Simulation summary

ordered Cd₀.₈Zn₀.₂Te (Imm2), -4.5% (001) biaxial strain | DFT-PBE | calculated band gap: 0.57 eV [lab value: Cd0.8Zn0.2Te (alloy, F-43m): optical gap = 1.57 eV (300 K, transmission cut-on energy, optical transmission)]
La₂LuAl₃O₉ (P3̄m1) | DFT-PBE | calculated band gap: 3.35 eV
ordered TiTa₀.₅Nb₀.₅O₄ (Pm), +1.6% (100) biaxial strain | DFT-PBEsol | calculated band gap: 0.00 eV
ScGa2BN4 (P3m1), on the lattice of ScAl2BN4 | GW (G0W0@PBE) | calculated band gap: 3.52 eV
ordered RbCl₀.₅Br₀.₅ (P4/mmm), +1.5% (001) biaxial strain | GW (G0W0@PBE) | calculated band gap: 6.41 eV
NbTi₃O₈ (P2/m), applied [010]–[001] shear of +4.5% | RPBE | calculated band gap: 0.00 eV
SnSi3C4 (P3m1) | GW (G0W0@PBE) | calculated band gap: 1.77 eV
Se (C2/m), at 3 GPa | DFT-r2SCAN | calculated band gap: 0.00 eV [lab value: Se (hexagonal, P3121) at ambient pressure: band gap = 1.74 eV (300 K, direct)]
ordered CsTlBr₁.₅Cl₁.₅ (Fmm2), uniaxial [010] strain of -1.6% | r2SCAN+D4 | calculated band gap: 0.73 eV
BaB₂ZrO₆ (R3̄), -2% (0001) biaxial strain | HSEsol | calculated band gap: 6.47 eV
Al₃As₂P (P3m1) | GW (G0W0@PBE) | calculated band gap: 2.04 eV
GeSe, sheet | DFT-HSE06 | calculated band gap: 3.03 eV
TaWS₂Se₂ (P3m1), -3% (0001) biaxial strain | PBE+D3(BJ) | calculated band gap: 0.00 eV
Ba₂ScTaO₆ (Pmm2), uniaxial [100] strain of +1.5% | B3LYP | calculated band gap: 2.89 eV [lab value: unstrained Ba2ScTaO6 (Fm-3m): band gap = 4.66 eV (powder, diffuse reflectance)]
zinc-blende CdS (F-43m), +3% biaxial strain in the (111) plane, other dimensions held | DFT (LDA) | calculated band gap: 0.56 eV [lab value: unstrained CdS (sphalerite, F-43m): band gap = 2.4 eV]
ordered SnS₀.₅Se₁.₅, two-dimensional (2D) nanosheet | DFT-PBE | calculated band gap: 0.82 eV
ordered W₀.₅Mo₀.₅O₃ (P2₁/m) | HSE06@PBE | calculated band gap: 1.77 eV
MgMn₂Te₃ (P3̄m1), in the CdMn₂Te₃ lattice | HSEsol | calculated band gap: 1.53 eV
PbZrO2Se (P4/mmm) | DFT-PBEsol | calculated band gap: 0.91 eV
InB₂Sb₃ (P3m1) | DFT-PBE | calculated band gap: 0.00 eV
LaBiO3 (R3c) | rVV10 | calculated band gap: 3.18 eV
CdGeP₂ (I4̄2d), in the ZnGeP₂ lattice | PBE+U | calculated band gap: 1.37 eV [lab value: unstrained CdGeP2 (chalcopyrite, I-42d): band gap = 1.8 eV (298 K)]
Ca₂ZrSnO₆ (P4/mmm), in the Pb₂ZrSnO₆ lattice | DFT-PBE | calculated band gap: 2.12 eV
In₂GeSiO₇ (Cm), +1.5% (100) biaxial strain | HSE06@PBE | calculated band gap: 3.82 eV